ScBiSe2Te, sheet; MS2 (remark: doubtful); E_vac − E_CBM: 4.08 eV
cubic trivanadium silicide; WC (remark: doubtful: the average over energy may be far from the value at the Fermi level itself, and can even change the other way); near-Fermi-level density of states (DOS, window half-width ≈ 0.2 eV): 1.541 states/eV per atom
NbTiPb2O6 (space group P4/mmm); rVV10; theoretical band gap: 0.00 eV
ordered Zr0.5Ti0.5O2 (space group Cmmm), biaxial ε∥ = +0.5%, (001) plane; PET-OMAD-S (machine-learned potential); strain-induced change in total energy: 0.584 meV atom⁻¹; ⟨σ∥⟩ (tension positive): 1.642 GPa
ordered Ni2Ge0.5Si0.5 (space group Pmn21), uniaxial strain ∥ [010]: -1%; PET-MAD-S 1.6 (machine-learned potential); V/N: 11.0 Å³ per atom
Al2In3BN6 (space group P31m), uniaxial strain ∥ [0001]: -0.5%; GGA-PBE; cell length a: 5.632 angstrom; c: 5.362 angstrom; ρ: 5.561 g/cm^3; nearest-neighbor distance averaged over all atoms: 1.828 angstrom; shortest Al nearest-neighbour distance: 1.846 angstrom; distance from aluminum to the furthest atom in its first coordination sphere: 2.057 angstrom
Al6MoTi (space group P4/mmm), biaxial ε∥ = -3.6%, (001) plane; EAM (force field); V/N: 16.8 Å³ per atom
HfWC2 (space group R-3m), +2.4% biaxial strain in the (11-20) plane; GGA-PBE; theoretical band gap: 0.00 eV
MnCdO3 (space group I4/mcm); GGA-PBE (remark: doubtful: the gap is so narrow that the bands may be inverted); electron effective mass: 0.46 m_0
MoV2O8, 2D form, uniaxial ε = +0.5% along the shortest lattice translation; rSCAN (remark: doubtful); E_vac − E_CBM: 7.26 eV
VPdLiO4 (space group Imma); PBE+U; cell length a: 5.603 angstrom; unit-cell parameter b: 5.641 angstrom; c: 12.22 angstrom
CuAl2 (space group P-3m1), biaxial ε∥ = -1.2%, (0001) plane; GGA-PBE; cell length a: 2.825 angstrom; c: 6.294 angstrom; ρ: 4.487 g/cm^3; nearest-neighbor distance averaged over all atoms: 2.578 angstrom; shortest Cu nearest-neighbour distance: 2.578 angstrom; distance from copper to the furthest atom in its first coordination sphere: 2.825 angstrom; vs expt.: unstrained CuAl2 (θ, tetragonal, I4/mcm): density 4.34 g/cm³
aluminum antimonide; r2SCAN+D3(BJ); formation energy: -0.24 eV per atom; vs expt.: formation enthalpy -50.4 kJ/mol (298 K, tabulated standard enthalpy)
FeCo6Pt7 (space group P4/mmm), at 10 GPa; GGA-PBE; net spin moment: 1.20 μB/atom
ordered W0.75Mo0.25S1.5Se0.5 (space group P3m1), uniaxially strained by +3% along [11-20], zero transverse strain; GFN1-xTB (tight binding); theoretical minimum direct band gap: 0.664 eV
ordered Cd0.5Hg0.5Se (space group R3m); GGA-PBEsol; ρ: 6.830 g/cm^3; nearest-neighbor distance averaged over all atoms: 2.646 angstrom; cell length a: 4.330 angstrom; c: 21.15 angstrom; shortest Hg nearest-neighbor distance: 2.656 angstrom
MnCs2Se2 (space group Ibam); GGA-PBEsol (remark: doubtful); electron effective mass: 6.46 m_0
TaNb2ZrN4 (space group Cm); MACE-MPA-0 (machine-learned potential); K0: 336 GPa
ReVSe4 (space group P-6m2), external pressure of 3 GPa; rev-vdW-DF2; volume strain εV: -6.545 %
ordered Ta0.5Nb0.5P (space group P3m1); RPBE; theoretical band gap: 0.00 eV
CuNa3O2 (space group Ibam), biaxial ε∥ = -0.8%, (001) plane; GGA-PBEsol; theoretical minimum direct band gap: 1.413 eV
Cd2SrPAs (space group P4mm); PET-OMAD-S (machine-learned potential) (remark: without LO-TO splitting); highest-frequency Γ mode without LO–TO splitting: 293 cm^-1
V3HfO8 (space group Immm); GGA-PBE; V/N: 10.7 Å³ per atom
lithium niobate (space group C2/m), uniaxial strain ∥ [010]: +0.5%; PBE0@PBE; theoretical band gap: 6.36 eV; vs expt.: unstrained LiNbO3 (R3c): band gap 4.0 eV (approximate)
Cd4Mg3SeTe6 (space group Cm); PBEsol+D3; electron effective mass: 0.12 m_0
SnSSe (space group P3m1), biaxial ε∥ = +1.6%, (0001) plane; PBE+D3(BJ) (remark: doubtful); mh* (harmonic average over directions): 1.094 m_0
VTaO5 (space group Pm), external pressure of 6 GPa; GGA-PBEsol; distance from oxygen to the furthest atom in its first coordination sphere: 2.062 angstrom; volume strain εV: -6.530 %
GaCuSSe (space group Cc), biaxial ε∥ = -1.2%, (100) plane; r²SCAN; electron effective mass: 0.11 m_0
cubic perovskite STO; GGA-PBE (remark: doubtful); mh* (harmonic average over directions): 1.182 m_0
FeMnB8 (space group P2/m); GGA-PBE; cell length a: 4.559 angstrom; unit-cell parameter b: 2.983 angstrom; c: 5.307 angstrom; ρ: 4.539 g/cm^3; nearest-neighbor distance averaged over all atoms: 1.768 angstrom; ∠(a, c) of the conventional cell: 90.07 °
Hg2Th (space group P63/mmc); optB88-vdW (remark: doubtful: it includes the strain energy of another functional's geometry); formation energy: -0.27 eV per atom
YbReMnSb2 (space group P3m1), at 4 GPa; GGA-PBE; cell length a: 3.899 angstrom; c: 8.336 angstrom; ρ: 9.953 g/cm^3; nearest-neighbor distance averaged over all atoms: 2.703 angstrom; shortest Sb nearest-neighbour distance: 2.642 angstrom; distance from antimony to the furthest atom in its first coordination sphere: 2.717 angstrom